r²SCAN gives a slab cut parallel to the (100) plane of SrMgAg5 intermetallic (about 7 Å thick, with Li for the outermost Ag) a computed E_gap of 0.00 eV.
PET-OMAD-S (machine-learned potential) predicts that Cd substituting for Mg (site 2 of 3) in Ba2Mg4InGa3 intermetallic (space group P-4m2) (1 in 16) has a substitutional energy of -0.16 eV.
MACE-MPA-0 (machine-learned potential) gives NbO2 (niobium oxide) (space group P-1) an average volume per atom of 13.3 Å³ per atom. Measurements on NbO2 (I41/a) find a volume of 11.72 Å³/atom (diffraction).
HSE06 predicts that a (010) slab of TaMoSi (tantalum molybdenum silicide) (space group Ima2) (9.0 Å film) has an electron work function of 3.86 eV.
r2SCAN+SOC predicts that Y3Sc2SiTe5 (space group C2/m) (remark: doubtful: it includes the strain energy of another functional's geometry) has a formation enthalpy of -1.45 eV/atom.
PBEsol predicts that NbVAu intermetallic (space group Cmmm) has a compression modulus of 197 GPa.
r²SCAN predicts that a neutral Cu vacancy (8-fold site) in ZrCu5 intermetallic (space group P6/mmm) (36-atom cell) has a mean radial displacement of the defect's first coordination shell (positive outward) of -0.152 Å and a largest displacement magnitude among host-lattice atoms of 0.315 Å.
rVV10 predicts that a neutral Se vacancy (site 8 of 8) in In3Ga5Se8 (space group P3m1) (64-atom cell, from the pure elements) has a ΔE_f of 1.87 eV.
PBEsol gives the (10-10) surface of CsNiI3 (space group P63/mmc) (20.5 Å film) (remark: not the ground state) a highest spin magnetic moment among all atomic sites of 1.235 μ_B.
LDA gives CaMgLaAg intermetallic (space group P4mm) a density of states within about 0.4 eV of the Fermi energy of 0.846 states/eV per atom.
LDA predicts that In substituting for Zr in ZrSiC2 (space group P3m1) (1 in 9) (remark: doubtful: it includes the strain energy of another functional's geometry) has a substitutional energy of 2.89 eV.
PBEsol predicts that a neutral Rh vacancy (site 3 of 3) in WIrRh2 (space group Amm2) (32-atom cell) has a density of states within about 0.4 eV of the Fermi energy of 0.630 states/eV per atom.
PBEsol gives the (100) surface of La2NiGaSi2 (space group Imm2) (4.1 Å film) a specific surface energy of 1.31 J m⁻².
PBEsol gives Pb7S3Se2Te2 (space group P1) a computed max. energy gap near E_F of 0.282 eV and a computed gap between the highest occupied and lowest unoccupied levels of 0.282 eV.
PET-MAD-S 1.6 (machine-learned potential) gives As substituting for N (site 1 of 3) in Mg2LaTaN4 (magnesium lanthanum tantalum nitride) (space group Pmn21) (1 in 16) a substitutional energy of 1.55 eV.
r²SCAN gives a (110) slab of Sc5Al3 intermetallic (space group P4/mmm) (6.6 Å film) a specific surface energy of 1.33 J m⁻².